Simulation summary

With CHGNet 0.3.0 (machine-learned potential), we obtain for AlO (aluminum monoxide) (space group Imm2) (remark: doubtful: it relaxed to a cell whose proportions differ from the given one's by over 8%) a K0 of 77 GPa.
In the lab, InSe (R3m) shows a formation enthalpy of -118 kJ/mol, or -0.611 eV per atom (at 298 K). Calculations on ε-InSe (space group P-6m2) with rVV10 yield an E_form of -0.5 eV per atom.
Calculations on Ta2Au2C (space group R-3m) with SevenNet-l3i5 (machine-learned potential) yield a GH of 47.89 GPa, a Young's modulus (Voigt–Reuss–Hill average) of 132.9 GPa, a C11 of 248.5 GPa, a C12 of 160.2 GPa, a C13 of 167.0 GPa and a C33 of 310.5 GPa.
With DFT (PBEsol), we obtain for Mg4Zn3O7 (space group R-3m) (biaxial ε∥ = -1%, (0001) plane) a conduction-band effective mass of 0.32 m0.
Calculations on Mg4La4Li3CdIn4 (space group P-43m) with r2SCAN meta-GGA yield a ρ_calc of 5.056 g/cc, a mean nearest-neighbour distance of 3.203 Å, a cell length a of 7.423 Å and an average Li-site bond length (8 nearest neighbors) of 3.218 Å.
Calculations on Cu6Hf2TaAs6 (space group P-31m) (biaxial ε∥ = +3%, (11-20) plane) with DFT (PBEsol) yield a volume of 17 Å^3/atom.
In experiments on unstrained TiRh (P4/mmm), the volume is 14.95 Å³/atom (diffraction). With r2SCAN meta-GGA, we obtain for tetragonal TiRh (under uniaxial strain of +1.5% in the [001] direction) a volume of 15 Å^3/atom.
Calculations on C8H8As2Se2 (space group C2/c) (under 3 GPa) with HSE06+D3(BJ) yield a calculated E_gap of 0.4 eV.